According to DFT (PBEsol), the (10-10) surface of wurtzite CdSe (P63mc) (7.6 Å film) (remark: doubtful: it includes the strain energy of another functional's geometry) has an E_surf of 0.3 J m-2. According to DFT (PBE), the YTaO4 (1 0 0) surface (I-4m2, #119) (film thickness 6.0 Å) has an electron affinity χ of 3.9 eV. At the r2SCAN meta-GGA level, LaIrSi3 (I4mm, #107) shows an average DOS within approximately ±0.2 eV of the Fermi level of 0.305 states/eV per atom. According to r2SCAN meta-GGA, the (010) surface of AuCuSn2 (Imm2) (15.7 Å film) has an electron work function of 4.6 eV. At the r2SCAN meta-GGA level, the CSi3 (11-20) surface (P3m1, #156) (film thickness 8.4 Å) shows an ionization potential (IP) of 4.8 eV. At the mBJ level, Ge substituting for B in Al5BN6 (R3) (1 in 4) shows a net spin magnetisation per cell of 1 Bohr magnetons and a maximum spin magnetic moment on a single atom of 0.261 Bohr magnetons. According to PET-OMAD-S (machine-learned potential), Hf3Zr3SiC2N3 (Cm, #8) has a bulk elastic modulus of 202 GPa. At the SevenNet-0 (machine-learned potential) level, the La2YLuO6 (11-20) surface (P3m1, #156) (film thickness 3.8 Å) shows an E_surf of 0.9 J m-2. According to DFT (PBEsol), the body-centered cubic Au (1 1 0) surface (film thickness 4.6 Å) has an electron work function of 5.5 eV. Experimentally, Au (fcc, Fm-3m) has a work function of 5.37 eV ((110) face). At the HSE06@PBE level, the zinc-blende ZnS (1 1 0) surface (film thickness 5.7 Å) shows a calculated lowest direct band-gap energy E_dir of 3.606 eV. When bulk ZnS (cubic, F-43m) is measured, the band gap is 3.68 eV (298 K). According to PBE0@PBE, 2H-SnS2 (P-3m1, #164) has a calculated lowest direct band-gap energy E_dir of 3.283 eV. When SnS2 (P-3m1) is measured, the smallest direct gap is 2.88 eV (CdI2 type (C6), direct transition, optical absorption). According to PBE+D4, orthorhombic Bi2Se3 (Pnma, #62) has a calculated band gap E_g of 1.0 eV. In the lab, Bi2Se3 (tetradymite, R-3m) shows a band gap of 0.27 eV (298 K).